Simulation summary

According to MS-B86bl, MoNiAu2 (space group P4mm) has a density of states within about 0.2 eV of the Fermi level of 0.675 states/eV per atom and a mean Fermi velocity of 4.145 10⁵ m/s.
At the HSE12 level, Ga₂Ni₃Mn (space group P-3m1) shows a density of states within about 0.2 eV of the Fermi level of 0.110 states/eV per atom, a spin polarisation near the Fermi level of 43.46 % and a largest spin moment on one atom of 4.226 μB.
At the HSE level, SnAg₄Au (space group C2/m) shows a density of states within about 0.2 eV of the Fermi level of 0.218 states/eV per atom.
At the GGA-PBEsol level, NbNiCo4 (space group F-43m) (on the lattice of NbRhCo4) shows a density of states within about 0.2 eV of the Fermi level of 1.746 states/eV per atom, a spin polarisation near the Fermi level of -67.61 % and a largest spin moment on one atom of 1.162 μB.
According to HISS+SOC, ordered RhCd₀.₅Hg₁.₅ (space group Cmmm) (-3% [010] uniaxial strain) has a density of states within about 0.2 eV of the Fermi level of 0.250 states/eV per atom, an energy relative to the unstrained cell of 5.189 meV/atom and a uniaxial stress, positive in tension of -2.950 GPa.
According to OFR2, CuTiGe (space group P4/nmm) has a density of states within about 0.2 eV of the Fermi level of 0.480 states/eV per atom.
According to DFT-LDA, Ru₂CaGeP (space group I4mm) has a density of states within about 0.2 eV of the Fermi level of 0.508 states/eV per atom.
According to DFT-LDA, Sc₂PC (space group R-3m) (in the Sc₂PO lattice) has a density of states within about 0.2 eV of the Fermi level of 0.546 states/eV per atom and a mean Fermi velocity of 4.880 10⁵ m/s.
According to SCAN+rVV10, Pt₂NbMg (space group P4/mmm) has a density of states within about 0.2 eV of the Fermi level of 0.338 states/eV per atom and a mean Fermi velocity of 6.603 10⁵ m/s.
At the HSEsol level, Rh₃La₂Ge (space group R-3m) shows a density of states within about 0.2 eV of the Fermi level of 0.400 states/eV per atom.
At the r²SCAN level, Al₂C (space group P-3m1) shows a density of states within about 0.2 eV of the Fermi level of 0.137 states/eV per atom, a Drude plasma energy (mean over directions) of 4.337 eV, a Drude plasma energy (in the basal plane) of 4.190 eV, a Drude plasma energy (along c) of 4.618 eV, a resistivity times mean free path, ρλ (mean over directions) of 22.68 10⁻¹⁶ Ω m² and a resistivity times mean free path, ρλ (in the basal plane) of 27.27 10⁻¹⁶ Ω m².
At the r²SCAN level, Al₂InCu₃ (space group P4/mmm) shows a density of states within about 0.2 eV of the Fermi level of 0.270 states/eV per atom, a Drude plasma energy (mean over directions) of 7.025 eV, a Drude plasma energy (in the basal plane) of 7.255 eV, a Drude plasma energy (along c) of 6.540 eV, a resistivity times mean free path, ρλ (mean over directions) of 10.25 10⁻¹⁶ Ω m² and a resistivity times mean free path, ρλ (in the basal plane) of 9.680 10⁻¹⁶ Ω m².
According to HSE, CuPtNb (space group P-6m2) has a density of states within about 0.2 eV of the Fermi level of 0.572 states/eV per atom, a mean Fermi velocity of 5.850 10⁵ m/s, a shear modulus (Hill average) of 74.66 GPa, a Young's modulus (Hill average) of 201.3 GPa, an elastic constant C11 of 355.0 GPa and an elastic constant C12 of 204.6 GPa.
According to optB88-vdW, CuLa₂Si (space group Pmmm) (in the La₂AgSi lattice) has a density of states within about 0.2 eV of the Fermi level of 0.862 states/eV per atom and a mean Fermi velocity of 3.126 10⁵ m/s.
According to r²SCAN, Ra2LaMoO6 (space group Fm-3m) (-1.5% biaxial strain in the (001) plane) has a density of states within about 0.2 eV of the Fermi level of 0.403 states/eV per atom, an energy relative to the unstrained cell of 6.891 meV/atom and a mean in-plane stress, positive in tension of -4.642 GPa.
According to HSE, Sc6O (space group P-31m) has a density of states within about 0.2 eV of the Fermi level of 1.073 states/eV per atom.
According to GGA-PBEsol, Zr2WIn (space group P4/mmm) has a density of states within about 0.2 eV of the Fermi level of 0.588 states/eV per atom, a mean Fermi velocity of 4.132 10⁵ m/s, a shear modulus (Hill average) of 53.28 GPa, a Young's modulus (Hill average) of 140.9 GPa, an elastic constant C11 of 214.0 GPa and an elastic constant C12 of 106.4 GPa.
According to vdW-DF3-opt2, Ga₃Y (space group Pm-3m) has a density of states within about 0.2 eV of the Fermi level of 0.414 states/eV per atom and a mean Fermi velocity of 7.456 10⁵ m/s.
According to WC, IrO2 (space group P42/mnm) has a density of states within about 0.2 eV of the Fermi level of 0.483 states/eV per atom.
At the HSE level, PtTiY (space group P4/nmm) shows a density of states within about 0.2 eV of the Fermi level of 0.850 states/eV per atom, a shear modulus (Hill average) of 35.80 GPa, a Young's modulus (Hill average) of 97.14 GPa, an elastic constant C11 of 167.8 GPa, an elastic constant C12 of 83.29 GPa and an elastic constant C13 of 85.02 GPa.
At the DFT-LDA level, SnAuCu (space group P4/nmm) shows a density of states within about 0.2 eV of the Fermi level of 0.362 states/eV per atom.
According to HSE12s+SOC, PbSnGe₂Te₆ (space group P312) (biaxially strained by -1% in the (0001) plane) has a density of states within about 0.2 eV of the Fermi level of 0.247 states/eV per atom.
At the r²SCAN level, In (space group I4/mmm) (+1% [001] uniaxial strain) shows a density of states within about 0.2 eV of the Fermi level of 0.403 states/eV per atom, a mean Fermi velocity of 16.29 10⁵ m/s, a Drude plasma energy (mean over directions) of 10.65 eV, a Drude plasma energy (in the basal plane) of 10.47 eV, a Drude plasma energy (along c) of 10.99 eV and a resistivity times mean free path, ρλ (mean over directions) of 7.432 10⁻¹⁶ Ω m². When unstrained In (I4/mmm) is measured, the plasma energy is 10.9 eV (unrestricted Drude plus two-Lorentz fit).
According to HSE, Al₄NiPtRh₂ (space group R-3m) (strained +1.5% in shear between [1-100] and [0001]) has a density of states within about 0.2 eV of the Fermi level of 0.388 states/eV per atom, an energy relative to the unstrained cell of -1.195 meV/atom and a shear stress of -1.847 GPa.